## Ba$_{2}$HfS$_{4}$ (P2$_{1}$/m)
r²SCAN+rVV10 results
volume: 30 Å³/atom

## AgCrTiS$_{4}$ (I2$_{1}$2$_{1}$2$_{1}$)
r²SCAN results
volume: 19 Å³/atom

## RbTi$_{2}$Cl$_{6}$ (C2/m)
r²SCAN+U+rVV10 results
volume: 29 Å³/atom

## ZrCoH$_{3}$ (Cmcm)
r²SCAN results
volume: 8 Å³/atom

## K$_{3}$SrCm$_{2}$O$_{6}$ (C2/m)
r²SCAN results
volume: 17 Å³/atom

## BaRu$_{3}$Ge$_{6}$ (Cmcm)
r²SCAN results
volume: 20 Å³/atom

## C$_{34}$H$_{20}$ (C2)
r²SCAN+rVV10 results
volume: 11 Å³/atom
experiment: volume = 11.76 Å³/atom (298 K, diffraction)

## HgMnF$_{2}$ (R-3m)
r²SCAN+U+rVV10 results
volume: 19 Å³/atom

## Ca$_{2}$LuWO$_{6}$ (C2/m)
r²SCAN+U results
volume: 13 Å³/atom

## Y$_{2}$MgC (P6$_{3}$/mmc)
r²SCAN results
volume: 24 Å³/atom

## Ba$_{2}$Sr$_{3}$In$_{6}$ (P-6m2)
r²SCAN results
volume: 35 Å³/atom

## CaMg$_{2}$BiP (P3m1)
r²SCAN+rVV10 results
volume: 25 Å³/atom

## Sc$_{5}$Bi$_{3}$ (Pnma)
r²SCAN results
volume: 25 Å³/atom

## YPtB$_{4}$ (I4/mmm)
r²SCAN results
volume: 11 Å³/atom

## ZrTiSbAs (P6$_{3}$mc)
r²SCAN results
volume: 21 Å³/atom

## Y4Ni4Al (C2/m)
r²SCAN results
volume: 19 Å³/atom